First-principles data

Crystal	Space group	Case	Theory	Remark	Result	lab value
ordered Zn0.5Hg0.5La2Se4	I-4	-	PBE	-	theoretical E_g^dir 1.448 eV	-
Sn2S2SeTe	P3m1	+2% biaxial strain in the (0001) plane	PBE+D3	-	cell volume per atom 26.7 Å³ per atom	-
TiSiC2	P63mc	on the lattice of HfSiC2	PW91	-	directionally averaged hole effective mass (harmonic mean) 1.113 m0	-
InGa4AlSb6	Cm	-3% biaxial strain in the (001) plane	LDA	doubtful: the gap is so narrow that the bands may be crossed or inverted	theoretical electronic band gap 0.04 eV	-
Ge5Si2C	P3m1	-1.5% uniaxial strain along [11-20]	GFN1-xTB (tight binding)	-	density of states within about 0.2 eV of the Fermi energy 0.129 states/eV per atom; strain energy -3.465 meV/atom; uniaxial stress σ (positive in tension) 2.246 GPa	-
chalcopyrite ZnGeAs2	-	-3% uniaxial strain along [001]	PBE	-	strain energy 4.385 meV/atom; uniaxial stress σ (positive in tension) -1.908 GPa	-
Ti2Ta2Ru5Al	Amm2	-	r2SCAN	-	formation energy from the elements -0.71 eV/atom	-
InS	Fm-3m	-	PBE	-	cell volume per atom 23.1 Å³ per atom	InS (Pnnm): volume 23.29 Å³/atom (diffraction)